Calculated properties

Crystal  Symmetry  Case  Functional  Remark  Theoretical smallest direct gap [eV]  measured
TeSi<sub>3</sub>O<sub>8</sub>  C2  -  HSE06@PBE  -  5.338  -
CsRbMg<sub>2</sub>Cl<sub>6</sub>  P-6m2  -  PBE0@PBE  -  7.075  -
wurtzite zinc monosulfide  P6<sub>3</sub>mc  -  GW (G₀W₀@PBE)  -  3.217  band gap = 3.91 eV (2H, 2 K, gap at Gamma)
InGa<sub>3</sub>Te<sub>2</sub>Se<sub>2</sub>  P3m1  uniaxially strained by +1% along [0001]  HSE06@PBE  doubtful: the step to a band edge, which was taken from another method's bands, may not hold here  0.310  -
ordered AlP<sub>0.25</sub>As<sub>0.75</sub>  P-43m  uniaxially strained by -2% along [001]  r2SCAN  -  1.558  -
MgCdTe2  P3m1  at 4 GPa  PBEsol  -  1.559  -
Al<sub>3</sub>AsSb<sub>2</sub>  Imm2  -  r2SCAN  -  1.437  -
InAl<sub>2</sub>PAs<sub>2</sub>  I-4m2  -  GW (G₀W₀@PBEsol)  -  1.902  -
ordered Si<sub>0.1</sub>Ge<sub>0.9</sub>  Imm2  -  LDA  doubtful: the gap is so narrow that the bands may be crossed or inverted  0.142  -
YSeH  P-6m2  under uniaxial strain of +2.4% in the [11-20] direction, other dimensions fixed  PBEsol  -  1.626  -
Sc<sub>3</sub>Al<sub>2</sub>InN<sub>6</sub>  C2/m  -  LDA  -  0.717  -
beta-quartz silicon(IV) oxide  -  -  PBE0  -  8.280  SiO2 (P42/mnm): optical gap = 8.75 eV (single crystal, 290 K, optical absorption threshold)
HgIn2As2Br2  C2  +1.12% shear strain between [001] and [010]  HSE06@PBE  -  1.968  -
Pb<sub>2</sub>TiSnO<sub>6</sub>  P4/mmm  -  HSE06  -  3.086  -
WMoTe4  C2/m  +1.5% uniaxial strain along [010]  LDA  -  0.966  -
ordered InSe<sub>0.75</sub>S<sub>0.25</sub>  R3m  (0001) biaxial strain, ε = -0.8%  HSE06  -  0.915  -